According to DFT-LDA, TmFeO3 in Pnma has a ΔHf of -2.81 eV atom⁻¹.
According to vdW-DF2, B6P in R-3m has a cell volume per atom of 8.9 Å^3/atom.
According to r²SCAN+U with independent particles and HSE06's gap, at long wavelengths, Sr3Cr2O8 in R-3m (structure from r2SCAN with a Hubbard U correction) has an index of refraction (n) of 2.03 and a birefringence Δn of 0.0678.
At the r²SCAN-L level, rock-salt ytterbium monoselenide shows a cell volume per atom of 24.9 Å^3/atom. Experimentally, it has a volume of 26.09 Å³/atom (diffraction).
At the revPBE level, BaEr2ZnO5 in Pnma shows an ε∞ of 4.48.
At the BEEF-vdW level, chalcopyrite zinc germanium arsenide in I-42d shows a lattice parameter a of 5.793 Å and a c lattice constant of 11.438 Å. In the lab, it shows a = 5.67, c = 11.14 Å (chalcopyrite).
At the BLYP level, copper diphosphide in P2_1/c shows a lattice parameter a of 5.721 Å, a b of 5.042 Å, a c lattice constant of 8.027 Å and a ∠(a, c) of 108.76 °. In the lab, it shows a = 5.8, b = 4.806, c = 7.526 Å (X-ray diffraction, on the paper's own axes).
According to r²SCAN+rVV10, defect chalcopyrite cadmium indium telluride has a lattice parameter a of 6.292 Å and a c lattice constant of 12.475 Å. Experiment gives CdIn2Te4 (I-4) a = 6.205, c = 12.4 Å (thiogallate).
At the r²SCAN+rVV10 level, orthorhombic cesium lead bromide in Pnma shows a ΔHf of -1.48 eV atom⁻¹.
At the rev-vdW-DF2 level, Mn5Si3O12 garnet shows a lattice parameter a of 11.825 Å. Experimentally, it has a = 11.85 Å (diffraction).
At the r²SCANh level, Pb3Bi(PO4)3 in Cc shows a cell volume per atom of 14.8 Å^3/atom.
According to vdW-DF2, orthorhombic beryllium silicon nitride has a shear modulus (isotropic average) of 178 GPa, a Young's modulus of a randomly oriented polycrystal of 415 GPa, a Poisson coefficient ν in the isotropic approximation of 0.166, a c11 of 477 GPa, a c12 of 101 GPa and a c13 of 60.2 GPa.
At the r²SCAN0 level, CsBa2SnS4Cl in P2_1/c (cell and ions relaxed in r2SCAN+rVV10) shows a calculated lowest direct bandgap of 4.77 eV.
According to vdW-DF-cx, InSb2S4Cl in C2/m has a lattice parameter a of 19.786 Å, a b of 3.850 Å, a c lattice constant of 11.386 Å and a ∠(a, c) of 118.49 °. In experiments on it, a = 19.877, b = 3.852, c = 11.484 Å (293 K, X-ray diffraction, on the paper's own axes).
According to BLYP, La3S4 in I-43d has a ΔHf of -2.20 eV atom⁻¹. In experiments on it, the formation enthalpy is -401 kcal/mol (298 K).
At the BLYP level, rock-salt calcium oxide in Fm-3m (remark: of the electrons alone, at long wavelengths) shows an index of refraction (n) of 1.92 and a birefringence Δn of 0.000. In experiments on CaO (Fm-3m), the refractive index is 1.838 (cubic, at 589 nm, 298 K).
At the PBE+D3 level, rock-salt LaP in Fm-3m shows a cell volume per atom of 26.8 Å^3/atom. When it is measured, the volume is 27.34 Å³/atom (diffraction).
According to revTPSS, hcp thallium has a c33 of 62.2 GPa, a c44 of 9.5 GPa and a c66 of 4.9 GPa. Experimentally, it has a C33 of 52.8 GPa (single crystal, 300 K, ultrasonic pulse-echo), a C44 of 7.2 GPa (α-Tl, hcp) and a C66 of 2.7 GPa (hcp, 300 K).
According to optB88-vdW, CsCeCdSe3 in Cmcm has a Ce spin moment of 1.00 μ_B.
According to GGA-PBE, Pb7Bi4Se13 in C2/m has a ΔHf of -0.48 eV atom⁻¹.
According to LAK, rock-salt TiN in Fm-3m has a cell volume per atom of 9.7 Å^3/atom. Measurements on it find a volume of 9.49 Å³/atom (diffraction).
At the B3LYP level, K2Te in Fm-3m (on the r2SCAN+rVV10 structure) shows a calculated band-gap energy of 3.38 eV.
At the MS2 level, A15 trimolybdenum silicide shows a bulk modulus of 268 GPa.
According to optB86b-vdW, potassium borohydride in P4_2/nmc has a ΔHf of -0.43 eV atom⁻¹. Experiment gives KBH4 (Fm-3m) a formation enthalpy of -227.4 kJ/mol (298 K).
According to vdW-DF3-opt2, rock-salt calcium telluride in Fm-3m has a bulk modulus of 40 GPa. In the lab, it shows a bulk modulus of 42 GPa (NaCl type, mean cation polyhedral modulus, equals crystal's by symmetry).
According to MS2, wurtzite aluminum nitride in P6_3mc has a cell volume per atom of 10.4 Å^3/atom. Experiment gives it a volume of 10.43 Å³/atom (diffraction).
According to HSE, orthorhombic cadmium stannate has a ΔHf of -1.35 eV atom⁻¹.
According to GGA-PBEsol, alpha-hafnium has a c33 of 206 GPa, a c44 of 52.2 GPa and a c66 of 57.5 GPa. Measurements on it find a C33 of 196.9 GPa (α, hcp, single crystal, 298 K, adiabatic), a C44 of 57.9 GPa (hcp, single crystal, 173 K, contains 4.1 mass% Zr) and a C66 of 51.9 GPa (hexagonal, single crystal, 298 K).
According to revTPSS, alpha-CoI2 in P-3m1 (remark: it relaxed far from the starting structure) has a ΔHf of -0.04 eV atom⁻¹. Experimentally, it has a formation enthalpy of -88.7 kJ/mol (298 K).
According to BLYP, CaC2 in I4/mmm has a ΔHf of -0.20 eV atom⁻¹. Experiment gives it a formation enthalpy of -59.8 kJ/mol (C11, 298 K).
At the revPBE+D3 level, 2H-tungsten diselenide in P6_3/mmc (remark: the highest polar mode's) shows a TO phonon wavenumber at the Brillouin zone centre of 306 cm⁻¹.
According to vdW-DF2, Rb3Sb2Br9 in P-3m1 has a lattice parameter a of 7.995 Å and a c lattice constant of 9.944 Å. When Rb3Sb2Br9 (P-3m1) is measured, a = 7.939, c = 9.718 Å (diffraction).